Computed values

PBE run on anatase (TiO2), -1% uniaxial strain along [110] finished: volume per atom = 11.7 Å³ per atom; vs observed: unstrained TiO2 (I41/amd): volume 11.37 Å³/atom (298 K, diffraction)
PBEsol run on Pb2TlCsF6 [R3, no. 146] finished: E_f = -2.25 eV/atom
r2SCAN run on LaFe2SbO6 [R32] (remark: not the ground state) finished: theoretical bandgap energy = 0.00 eV
MACE-MPA-0 (machine-learned potential) run on Cd4CaSrSb4 [P-3m1, no. 164], +0.5% biaxial strain in the (0001) plane finished: strain energy = 0.367 meV atom⁻¹, half-trace of the in-plane stress tensor (compression negative) = 0.384 GPa
PBEsol run on Sc3YLu2O9 [P3m1, no. 156], -1.5% biaxial strain in the (0001) plane finished: volume per atom = 11.7 Å³ per atom
LDA run on CdHgBr4, sheet finished: EA = 4.80 eV
PBEsol run on Ga4CdMgO8 [F-43m, no. 216], -2% uniaxial strain along [110] finished: volume per atom = 10.9 Å³ per atom
PBE run on ordered CdSe0.75Te0.25 [P3m1, no. 156], -1.2% biaxial strain in the (0001) plane finished: strain perpendicular to the (0001) plane = 1.012 %
PBE run on TaBiBa2O6 [I4/m, no. 87], on the lattice of Sr2BiTaO6 finished: direction-averaged hole mass m_h (harmonic mean) = 0.399 m_0
PBEsol run on rock salt CdS [Fm-3m, no. 225] finished: volume per atom = 19.7 Å³ per atom; vs observed: CdS (F-43m): volume 24.81 Å³/atom (diffraction)
MACE-MPA-0 (machine-learned potential) run on MoHfCN [P3m1, no. 156] finished: min. optical phonon freq. at Γ (imag. as negative) = 80.27 cm-1
PBEsol run on TaVO5 [P21/m], -2% uniaxial strain along [100] finished: direction-averaged hole mass m_h (harmonic mean) = 2.225 m_0, strain energy = 6.020 meV atom⁻¹, tension-positive uniaxial stress = -8.231 GPa